According to PBEsol, Fe2Co4Si3Ge (Pmm2) (+1% strain applied along the [001] axis) has a magnetic moment per atom of 0.44 μB/atom.
According to SevenNet-0 (machine-learned potential), Ta6AlGa (P-4m2) has an E_f of -0.16 eV/atom.
At the optPBE-vdW level, CoGe2 (Cmce) shows a DOS within ~0.4 eV of EF of 0.457 states/eV per atom.
At the rev-vdW-DF2 level, sulfur trioxide (SO3) (P-421c) shows a volume of 13.4 Å³/atom. In the lab, SO3 (Pna21) shows a volume of 14.34 Å³/atom (diffraction).
According to LAK, Ba2LuWO6 (P4/mmm) (+2% strain applied along the [100] axis) has a DOS within ~0.2 eV of EF of 0.140 states/eV per atom.
At the PBEsol+SOC level, TaRuCoGa (F-43m) (+1% isotropic strain within the (111) plane) shows a DOS within ~0.2 eV of EF of 0.539 states/eV per atom, a largest single-site spin moment (m_max) of 0.793 μB and a highest atom-resolved orbital moment mL in absolute value of 0.039 μB.
According to MACE-MPA-0 (machine-learned potential), Ba2IrN6 (Fm-3m) has a minimum optical phonon frequency ω_min at the Γ point (imaginary modes negative) of -263.6 cm-1.
At the PET-OMat-S (machine-learned potential) level, Mg3Cu3P4 (P-43m) shows a polycrystalline shear modulus in the Voigt-Reuss-Hill approximation of 23.59 GPa, a Hill-averaged Young's modulus of 64.05 GPa, a second-order elastic constant C11 of 107.3 GPa, a second-order elastic constant C12 of 58.84 GPa, a second-order elastic constant C44 of 23.16 GPa and a polycrystalline Poisson's ratio ν (Hill average) of 0.358.
At the PET-OMat-S (machine-learned potential) level, Ti2ZnGa (P4/mmm) shows a volume of 15.6 Å³/atom.
According to r2SCAN, Fe4Pd3 (I4/mmm) (on the lattice of Fe4Co3) has a magnetic moment per atom of 1.79 μB/atom.
At the SOGGA level, Zr4HgC2Bi (P-6m2) shows a R(589 nm) of 51.35 %, a refractive index n (λ = 589 nm) of 2.564, an extinction coefficient κ (λ = 589 nm) of 2.894, a refractive index n (λ = 193 nm) of 1.667 and an extinction coefficient κ (λ = 193 nm) of 2.325.
According to LDA+SOC, YbPd2Pt (P4/mmm) (-1.6% isotropic strain within the (001) plane) (remark: doubtful: the average over energy may be far from the value at the Fermi level itself, and can even change the other way) has a DOS within ~0.2 eV of EF of 4.395 states/eV per atom.
According to MS0, Ni9ZnBi2 (P4/mmm) (remark: doubtful) has a volume of 12.6 Å³/atom.
At the r2SCAN level, Au3NbS3Se (R3m) (lattice parameters set to Ag3NbS3Se values) shows a directional harmonic mean hole mass ⟨1/mh*⟩⁻¹ of 0.616 m_0, a polycrystalline shear modulus in the Voigt-Reuss-Hill approximation of 17.55 GPa, a Hill-averaged Young's modulus of 43.39 GPa, a second-order elastic constant C11 of 50.05 GPa and a second-order elastic constant C12 of 14.75 GPa.
At the LDA level, IrCo5 (P-62m) (applied [1-100]–[0001] shear of +1.2%) shows a magnetic moment per atom of 1.09 μB/atom.
At the PBEsol level, Ti3Ir3Ge2Si (P-62m) shows an E_f of -0.85 eV/atom.
At the PBEsol level, a nanosheet of SnGeS4 (lattice parameters set to SnGeSe4 values) shows an E_vac − E_CBM of 5.80 eV.
At the HSE06 level, Ta8Sb (I4/mmm) shows a volume of 18.4 Å³/atom.
According to SevenNet-l3i5 (machine-learned potential), TlPbGeO3F (P-6m2) (remark: without LO-TO splitting) has a highest Γ-point phonon frequency of 777 cm-1.
According to HSE12s, Rh2Al3 (I4/mmm) has a calculated E_gap of 0.00 eV.
According to GW (G0W0 from PBEsol), rutile hafnium oxide has a calculated E_gap of 5.65 eV. In experiments on HfO2 (phase not stated), the band gap is 5.8 eV.
At the r2SCAN level, Au2AgSn (R3m) shows a volume of 21.4 Å³/atom.
At the HSE06 level, Pb5S2SeTe2 (I4mm) shows a calculated E_gap of 1.00 eV.
According to r2SCAN, KGdSSe (R3m) (lattice parameters set to KLaSSe values) has a largest single-site spin moment (m_max) of 6.770 μB.